Computed values

## Na2Pd3O4 in Immm, +2% uniaxial strain along [001]
MACE-MPA-0 (machine-learned potential) results
remark: without LO-TO splitting
highest phonon wavenumber at q = 0 (without LO–TO splitting): 519 cm^-1

## silver aluminum fluoride Ag$_{2}$AlF$_{5}$ in Immm, orthorhombic
PET-MAD-S 1.6 (machine-learned potential) results
remark: without LO-TO splitting
highest phonon wavenumber at q = 0 (without LO–TO splitting): 603 cm^-1

## AuBO2 in C2/c
r2SCAN+D3(BJ) results
remark: without LO-TO splitting
highest phonon wavenumber at q = 0 (without LO–TO splitting): 1213 cm^-1

## NiPtAs2 in P-3m1
hybrid DFT (HSE06) results
remark: without LO-TO splitting
highest phonon wavenumber at q = 0 (without LO–TO splitting): 250 cm^-1

## Co3InN in Pm-3m
DFT (r2SCAN) results
remark: without LO-TO splitting
highest phonon wavenumber at q = 0 (without LO–TO splitting): 547 cm^-1

## strontium tungsten oxide SrW$_{2}$O$_{6}$ in C2/m, monoclinic, -1.5% biaxial strain in (001), no Poisson relaxation
HISS+SOC results
remark: without LO-TO splitting
highest phonon wavenumber at q = 0 (without LO–TO splitting): 836 cm^-1

## Y$_{2}$Se$_{2}$Te in Immm, orthorhombic
DFT (PBEsol) results
remark: without LO-TO splitting
highest phonon wavenumber at q = 0 (without LO–TO splitting): 198 cm^-1

## tetradymite-type Bi2Te2Se in R-3m, +3.6% shear strain between [11-20] and [1-100]
HSE06+D3(BJ) results
remark: without LO-TO splitting
highest phonon wavenumber at q = 0 (without LO–TO splitting): 162 cm^-1
expt.: unstrained Bi2Te2Se (R-3m): highest zone-centre phonon = 154.7 cm⁻¹ (4 K, Raman scattering)

## LaPO4 in I41/a
DFT (PBEsol) results
remark: without LO-TO splitting
highest phonon wavenumber at q = 0 (without LO–TO splitting): 983 cm^-1
expt.: LaPO4 (P21/c): highest zone-centre phonon = 1092 cm⁻¹ (powder, 295 K, infrared absorption)

## Ti3Ru in Cmcm
DFT (PBEsol) results
remark: without LO-TO splitting
highest phonon wavenumber at q = 0 (without LO–TO splitting): 308 cm^-1

## sodium gold lead selenide NaAuPbSe$_{2}$ in P2/c, monoclinic
DFT (PBEsol) results
remark: without LO-TO splitting
highest phonon wavenumber at q = 0 (without LO–TO splitting): 238 cm^-1

## LaNiN in P42/mmc
MACE-MPA-0 (machine-learned potential) results
remark: without LO-TO splitting
highest phonon wavenumber at q = 0 (without LO–TO splitting): 644 cm^-1

## iron cobalt nickel nitride FeCo$_{2}$NiN in P4/mmm, tetragonal, constrained to the FeCo$_{2}$PdN lattice
SevenNet-0 (machine-learned potential) results
remark: without LO-TO splitting
highest phonon wavenumber at q = 0 (without LO–TO splitting): 491 cm^-1

## VMo intermetallic in Fd$\bar{3}$m, cubic
DFT (r2SCAN) results
remark: without LO-TO splitting
highest phonon wavenumber at q = 0 (without LO–TO splitting): 300 cm^-1

## strontium thallium tantalum oxide Sr$_{2}$TlTaO$_{6}$ in Fm$\bar{3}$m, cubic
DFT (r2SCAN) results
remark: without LO-TO splitting
highest phonon wavenumber at q = 0 (without LO–TO splitting): 860 cm^-1

## RbHS in P21/m, on the lattice of CsHS
DFT (PBEsol) results
remark: without LO-TO splitting
highest phonon wavenumber at q = 0 (without LO–TO splitting): 2567 cm^-1